When Magnéli phase V5O9 is calculated with vdW-DF2, the ΔH_f is -2.7 eV atom⁻¹. In the lab, V5O9 (P-1) shows a formation enthalpy of -2.5025 eV/atom (298 K).
We ran r²SCAN, corrected for spin-orbit coupling on CuAu-type NbIr and found that its ΔH_f is -0.6 eV atom⁻¹.
We ran HSEsol on Mn2SiO4 (Pnma) and found that its ΔH_f is -2.5 eV atom⁻¹. In the lab, Mn2SiO4 (Pnma) shows a formation enthalpy of -1730.9 kJ/mol (orthorhombic, 298 K).
We ran PBE+D3 on zinc blende MgS and found that its ΔH_f is -1.5 eV atom⁻¹. Experiment gives MgS (Fm-3m) a formation enthalpy of -345.8 kJ/mol (298 K).
When AlN is calculated with BLYP, the ΔH_f is -1.5 eV atom⁻¹. In the lab, AlN (P63mc) shows a formation enthalpy of -318 kJ/mol (hexagonal, 298.15 K).
We ran GGA-PBE on Ag8SiS6 (Pna21) (remark: it relaxed far from the starting structure) and found that its ΔH_f is -0.2 eV atom⁻¹.
We ran BLYP on D024 TiPd3 and found that its ΔH_f is -0.6 eV atom⁻¹. In the lab, it shows a formation enthalpy of -260 kJ/mol, or -0.674 eV per atom.
We ran HSE on baryte (BaSO4) and found that its ΔH_f is -2.4 eV atom⁻¹. When it is measured, the formation enthalpy is -1473.2 kJ/mol (298 K).
We ran optB88-vdW on B2 RhAl and found that its ΔH_f is -1.1 eV atom⁻¹. As measured, it has a formation enthalpy of -212.7 kJ/mol, or -1.102 eV/atom (powder, direct synthesis calorimetry).
We ran revTPSS on sulvanite Cu3VS4 (P-43m) and found that its ΔH_f is -0.5 eV atom⁻¹.
We ran r²SCAN+rVV10 on ZnB12O14(OH)10 (P21/c) and found that its ΔH_f is -2.1 eV atom⁻¹.
We ran HSE06+D3 on Sr2ZnSn2OS6 (P-421m) and found that its ΔH_f is -1.4 eV atom⁻¹.
When goslarite (ZnSO4·7H2O) is calculated with revTPSS, the ΔH_f is -1.0 eV atom⁻¹. When it is measured, the formation enthalpy is -3077 kJ/mol for ZnSO4(H2O)7 (orthorhombic).
When HgSb4S8 (C2/c) is calculated with r²SCAN+D3, the ΔH_f is -0.3 eV atom⁻¹.
We ran r²SCAN on RbAg2SbS4 (P3221) and found that its ΔH_f is -0.5 eV atom⁻¹.
We ran BEEF-vdW on Cs2SnI6 (Fm-3m) and found that its ΔH_f is -1.0 eV atom⁻¹.
We ran r²SCAN0 on rock salt KBr and found that its ΔH_f is -2.0 eV atom⁻¹. As measured, KBr (Fm-3m) has a formation enthalpy of -2.031 eV/atom (B1, 298 K).
We ran revPBE+D3 on LiSrAlF6 (LiSAF) and found that its ΔH_f is -3.5 eV atom⁻¹.
When LiBaB9O15 (R-3c) is calculated with r²SCAN+D3, the ΔH_f is -2.7 eV atom⁻¹.
We ran r²SCAN+rVV10, corrected for spin-orbit coupling on Pb3O4 (P42/mbc) and found that its ΔH_f is -1.1 eV atom⁻¹. In the lab, it shows a formation enthalpy of -734.7 kJ/mol (tetragonal, 298 K).
When orthorhombic NdGaO3 is calculated with rev-vdW-DF2, the ΔH_f is -2.8 eV atom⁻¹.
When Ba2ZnSi2O7 (C2/c) is calculated with GGA-PBE, the ΔH_f is -2.7 eV atom⁻¹.
We ran HSE06, corrected for spin-orbit coupling on RbY(TeO3)2 (Pnma) and found that its ΔH_f is -1.9 eV atom⁻¹.
We ran SCAN on tetragonal zircon BiVO4 (I41/amd) and found that its ΔH_f is -2.1 eV atom⁻¹.